Computed values

formula & space group & method & volume [Å³ per atom] & lab value \\
\hline
Na4Ho3TmSe8 & R-3m & r2SCAN+rVV10 & 25 & - \\
LiHgAs & Fddd & r2SCAN & 24 & - \\
Pt3AuAs8 & R-3 & r2SCAN & 19 & - \\
Ba3Sb2Se7 & C2/c & r2SCAN+rVV10 & 32 & - \\
NiGaTe & R-3m & r2SCAN+rVV10 & 19 & - \\
Li6HO(PO4) & F-43m & r2SCAN & 10 & - \\
SnS (tin monosulfide) & R3m & r2SCAN+rVV10 & 25 & SnS (Pnma): volume = 24.54 Å³/atom (diffraction) \\
Cs2CeCl5 & Pnma & r2SCAN+U & 34 & - \\
Ta2W5Mo & Pbam & r2SCAN & 16 & - \\
Sc3WC3 & Cmcm & r2SCAN & 14 & - \\
La3Pt4Ga4 & Immm & r2SCAN & 20 & - \\
Ba3Cr2O8 (barium chromate(V)) & Cc & r2SCAN+U & 16 & Ba3Cr2O8 (R-3m): volume = 15.74 Å³/atom (diffraction) \\
CsLuZnTeSe2 & Cmcm & r2SCAN+rVV10 & 32 & - \\
La2Fe2O3S2 & I4/mmm & r2SCAN & 16 & - \\
Pd2AgZn9 & P4/mmm & r2SCAN & 14 & - \\
Rb2MgNp3O12 & C2/m & r2SCAN+U & 17 & - \\